Simulation summary

orthorhombic InAgS2, (010) surface, slab thickness = 4.1 Å by WC → electron affinity 4.05 eV
GeSb2Te4, free-standing 2D crystal by GGA-PBE (remark: doubtful) → electron affinity 4.10 eV
rocksalt CaSe (space group Fm-3m, #225), (110) surface, slab thickness = 6.2 Å by PBE0@PBE → electron affinity 2.09 eV [experiment: CaSe (Fm-3m): electron affinity 2.32 eV (temperature dependence of conductivity and thermionic emission)]
Au2LiKS2 (space group Amm2, #38), (010) surface, slab thickness = 5.9 Å by HSE06@PBE (remark: doubtful: the cells may differ in a second way, such as a distortion that only some of them made, so their differences needn't come from the stated change) → electron affinity 2.49 eV
3R-GaCuO2, (11-20) surface, slab thickness = 8.9 Å by optB88-vdW → electron affinity 4.35 eV
In4Se3S (space group Cm), sheet, 1 layer by DFT-LDA → electron affinity 4.56 eV
HCdOCl (space group P63mc), (11-20) surface, 3.7 Å film by GGA-PBEsol → electron affinity 4.06 eV
GeBiSbTe4 (space group R3m), sheet, 1 layer by rVV10 (remark: doubtful) → electron affinity 4.44 eV
MoWSTe3 (space group Cm, #8), free-standing 2D crystal, 2 ML by DFT-LDA (remark: doubtful) → electron affinity 4.62 eV
GeSi2 (space group P3m1, #156), (11-20) surface, 7.8 Å layer with hydrogen surface passivation by r²SCAN → electron affinity 3.31 eV
1T-HfSe2, free-standing 2D crystal, 2 ML by DFT-LDA → electron affinity 5.35 eV
BiNaF4 (space group R-3m, #166), (11-20) surface, slab thickness = 8.2 Å by GGA-PBEsol → electron affinity 2.40 eV
AlGa2P3, slab model of the (010) surface, ≈12-Å-thick layer, film plane {110} in the underlying cubic frame, outermost P exchanged for Sb by HSE06@PBE → electron affinity 3.85 eV
Hg2CdMg2S2Te3 (space group Cm, #8), (010) surface, slab thickness = 8.7 Å by HSE → electron affinity 3.64 eV
ordered Zr0.5Ti0.5O2, slab model of the (100) surface, ≈8 Å thick, O → S substitution at the outermost O sites by GGA-PBEsol → electron affinity 4.59 eV
As2Se3 (space group C2/m, #12), free-standing 2D crystal, 3 ML by PBEsol+D3 → electron affinity 4.33 eV